γ-CsI3Pb (Pnma) / DFT (PBE) / formation enthalpy -1.17 eV/atom; vs measured: formation enthalpy -538.9 kJ/mol (solution calorimetry in DMSO)
AlGa2LuO6 (Cm) / r2SCAN meta-GGA / atomic volume 11.4 Å^3/atom
cubic Rb2S / DFT (PBEsol) / low-frequency dielectric constant 6.3
S2V, atomically thin sheet, uniaxial strain ε_xx = +0.75%, x ∥ shortest lattice vector / DFT (PBE) / EA 5.81 eV
CHf2Si (Pmmn) / r2SCAN meta-GGA / atomic volume 15.7 Å^3/atom
Al2Ga2N3Sb (Pm) / DFT (PBEsol) / formation enthalpy -0.60 eV/atom
CuHfInO6Ti (R3) / RPBE (remark: doubtful: it includes the strain energy of another functional's geometry) / formation enthalpy -2.11 eV/atom
In5GaAsP2Sb3 (Pm), +3.6% shear strain between [010] and [001] / DFT (PBEsol) / nearest-neighbor distance averaged over all atoms 2.603 Å / shortest As–X distance (X in the first shell) 2.629 Å / maximum first-shell As–neighbour separation r_max 2.666 Å